[DFT (PBEsol)] GaVC2 in P3m1: lattice parameter along the a axis = 3.373 angstrom, length of lattice vector c = 9.344 angstrom, volumetric mass density = 5.219 g cm⁻³, average nearest-neighbour interatomic distance = 1.941 angstrom, minimum nearest-neighbour distance = 1.889 angstrom
[DFT (PBEsol)] Ga2Al5As7 in P1: lattice parameter along the a axis = 5.686 angstrom, lattice constant b = 6.965 angstrom, length of lattice vector c = 8.992 angstrom
[DFT (r2SCAN)] InAlN2 in I-42d: lattice parameter along the a axis = 4.708 angstrom, length of lattice vector c = 9.184 angstrom
[DFT (PBEsol)] GaAlNAs in R3m: lattice parameter along the a axis = 3.570 angstrom, length of lattice vector c = 17.95 angstrom, volumetric mass density = 4.668 g cm⁻³, average nearest-neighbour interatomic distance = 2.060 angstrom, minimum nearest-neighbour distance = 1.878 angstrom
[DFT (PBEsol)] cubic NaZnH3 in Pm-3m, substitutional magnesium impurity at the sodium site (Mg_Na), site fraction 1/8: lattice parameter along the a axis = 3.630 angstrom, ⟨d⟩ from the doped site to its 12 NNs = 2.489 angstrom, lattice volume change on a per-atom basis = -0.471 %
[DFT (PBEsol)] monoclinic Ni4SiGe3 in Pm: lattice parameter along the a axis = 5.283 angstrom, lattice constant b = 3.394 angstrom, length of lattice vector c = 5.705 angstrom
[DFT (PBEsol)] hexagonal Y2SSe2 in P-6m2, substitutional arsenic impurity at the sulfur site (As_S), -1% biaxial strain in the (0001) plane (indexed on the ordered cell), 1 in 7: lattice parameter along the a axis = 4.281 angstrom, length of lattice vector c = 8.933 angstrom, ⟨d⟩ from the doped site to its 3 NNs = 2.610 angstrom, lattice volume change on a per-atom basis = -0.219 %
[DFT (PBEsol)] InBi, (100)-oriented film, thickness: approx. 12 Å: lattice parameter along the a axis = 4.884 angstrom, lattice constant b = 4.910 angstrom, average nearest-neighbour interatomic distance = 3.081 angstrom, distance between the outermost atomic planes = 9.556 angstrom
[DFT (LDA)] tetragonal TiTaCo6 in P4/mmm: lattice parameter along the a axis = 3.531 angstrom, length of lattice vector c = 7.032 angstrom
[DFT (PBE)] rhombohedral InGaAsSb in R3m: lattice parameter along the a axis = 4.379 angstrom, length of lattice vector c = 21.45 angstrom
[DFT (PBEsol)] CrB-type CaSi in Cmcm, Sb substituting for Si, 25% Sb: lattice parameter along the a axis = 4.538 angstrom, lattice constant b = 10.91 angstrom, length of lattice vector c = 3.951 angstrom, ⟨d⟩ from the doped site to its 2 NNs = 2.776 angstrom, lattice volume change on a per-atom basis = 5.948 %
[DFT (PBE)] Al2NP in R3m, S substituting for P, 25% S: lattice parameter along the a axis = 3.460 angstrom, length of lattice vector c = 17.58 angstrom, lattice volume change on a per-atom basis = -0.766 %
[DFT (r2SCAN)] cubic CdHg3Te4 in P-43m: lattice parameter along the a axis = 6.576 angstrom
[DFT (PBE)] YAlO3 in Imma: lattice parameter along the a axis = 5.249 angstrom, lattice constant b = 7.501 angstrom, length of lattice vector c = 5.278 angstrom, volumetric mass density = 5.239 g cm⁻³, average nearest-neighbour interatomic distance = 1.974 angstrom, mean Y–neighbor distance (5 nearest neighbors) = 2.322 angstrom; vs observed: YAlO3 (perovskite, Pnma): density = 5.35 g/cm³ (from unit-cell volume)
[DFT (PBEsol)] orthorhombic Si3C2Ge in Imm2: lattice parameter along the a axis = 3.202 angstrom, lattice constant b = 10.13 angstrom, length of lattice vector c = 4.818 angstrom
[DFT (LDA)] β-Si3N4: lattice parameter along the a axis = 7.577 angstrom, length of lattice vector c = 2.893 angstrom; vs observed: a = 7.595 Å (β)
[DFT (PBE)] tetragonal Pt5ZnP in P4/mmm, substitutional sulfur impurity at the phosphorus site (S_P), site fraction 1/4: lattice parameter along the a axis = 3.930 angstrom, length of lattice vector c = 6.972 angstrom, ⟨d⟩ from the doped site to its 8 NNs = 2.471 angstrom, lattice volume change on a per-atom basis = 0.304 %
[DFT (PBEsol)] rhombohedral Cd2SSe in R3m, substitutional antimony impurity at the selenium site (Sb_Se), 14.3% Sb-doped: lattice parameter along the a axis = 4.198 angstrom, length of lattice vector c = 20.90 angstrom, ⟨d⟩ from the doped site to its 4 NNs = 2.718 angstrom, lattice volume change on a per-atom basis = 1.249 %
[DFT (PBE)] SrBr2 in Pnma: lattice parameter along the a axis = 11.52 angstrom, lattice constant b = 4.803 angstrom, length of lattice vector c = 7.868 angstrom, volumetric mass density = 3.776 g cm⁻³, average nearest-neighbour interatomic distance = 3.125 angstrom, minimum nearest-neighbour distance = 3.095 angstrom; vs observed: a = 11.42, b = 4.3, c = 9.2 Å (diffraction, on the paper's own axes); SrBr2 (P4/n): density = 4216 kg/m³ (297 K)
[DFT (PBEsol)] TiTaO4 in P4/mmm: lattice parameter along the a axis = 3.452 angstrom, length of lattice vector c = 4.889 angstrom, volumetric mass density = 8.346 g cm⁻³, average nearest-neighbour interatomic distance = 2.108 angstrom, mean Ti–neighbor distance (8 nearest neighbors) = 2.125 angstrom
[DFT (PBE)] rhombohedral AgScS2 in R3m, substitutional antimony impurity at the sulfur site (Sb_S) (6-fold site), site fraction 1/14: lattice parameter along the a axis = 3.798 angstrom, length of lattice vector c = 20.71 angstrom, ⟨d⟩ from the doped site to its 6 NNs = 2.878 angstrom, lattice volume change on a per-atom basis = 2.098 %
[DFT (PBEsol)] HfTi2N3 in I4/mmm, Mo substituting for Hf, 1 in 5: lattice parameter along the a axis = 3.049 angstrom, length of lattice vector c = 12.90 angstrom, ⟨d⟩ from the doped site to its 6 NNs = 2.176 angstrom, lattice volume change on a per-atom basis = -1.278 %
[DFT (PBEsol)] Y2Al3SnSi in Cm, In substituting for Sn, 1 in 4: lattice parameter along the a axis = 10.40 angstrom, lattice constant b = 4.111 angstrom, length of lattice vector c = 6.780 angstrom, ⟨d⟩ from the doped site to its 9 NNs = 2.917 angstrom, lattice volume change on a per-atom basis = 0.011 %
[r2SCAN+D3(BJ)] trigonal HfTiS4 in P3m1, substitutional vanadium impurity at the titanium site, site fraction 1/4: lattice parameter along the a axis = 3.518 angstrom, length of lattice vector c = 11.67 angstrom, ⟨d⟩ from the doped site to its 6 NNs = 2.417 angstrom, lattice volume change on a per-atom basis = -0.796 %
[DFT (r2SCAN)] γ-NaFeO2: lattice parameter along the a axis = 5.538 angstrom, length of lattice vector c = 7.156 angstrom; vs observed: a = 5.621, c = 7.365 Å (γ, 1273 K, neutron powder diffraction)
[DFT (PBE)] LiNbWO6 in R3, Na substituting for Li, 1 in 4: lattice parameter along the a axis = 5.330 angstrom, length of lattice vector c = 13.70 angstrom, ⟨d⟩ from the doped site to its 6 NNs = 2.388 angstrom, lattice volume change on a per-atom basis = 2.712 %
[DFT (PBEsol)] alpha-Zr in P63/mmc: lattice parameter along the a axis = 3.181 angstrom, length of lattice vector c = 5.124 angstrom, volumetric mass density = 6.746 g cm⁻³, average nearest-neighbour interatomic distance = 3.152 angstrom, minimum nearest-neighbour distance = 3.152 angstrom; vs observed: a = 3.232, c = 5.147 Å, density = 6.49 g/cm³ (hcp, 298 K)
[DFT (PBE)] GaAl3N2P2 in Pm, Ge substituting for P (next to 2 Al and 2 Ga), 1 in 8: lattice parameter along the a axis = 5.761 angstrom, lattice constant b = 3.440 angstrom, length of lattice vector c = 6.180 angstrom, ⟨d⟩ from the doped site to its 4 NNs = 2.422 angstrom, lattice volume change on a per-atom basis = 0.663 %
[DFT (r2SCAN)] cubic AcH2 in Fm-3m, substitutional nitrogen impurity at the hydrogen site (N_H), site fraction 1/32: lattice parameter along the a axis = 5.934 angstrom, ⟨d⟩ from the doped site to its 4 NNs = 2.469 angstrom, lattice volume change on a per-atom basis = 0.889 %
[DFT (PBE)] GaSe, As substituting for Se in a sheet, 1 in 18: lattice parameter along the a axis = 3.836 angstrom, distance between the outermost atomic planes = 4.834 angstrom, ⟨d⟩ from the doped site to its 3 NNs = 2.431 angstrom, relative variation of the area per atom = 1.024 %
[DFT (PBEsol)] rock-salt YAs: lattice parameter along the a axis = 5.746 angstrom; vs observed: a = 5.786 Å (NaCl type)
[DFT (r2SCAN)] monoclinic ScIn2AlGa2N6 in Cm, substitutional oxygen impurity at the nitrogen site (O_N) (next to 3 In and 1 Sc), site fraction 1/18: lattice parameter along the a axis = 12.20 angstrom, lattice constant b = 3.331 angstrom, length of lattice vector c = 7.992 angstrom, ⟨d⟩ from the doped site to its 4 NNs = 2.145 angstrom, lattice volume change on a per-atom basis = 0.605 %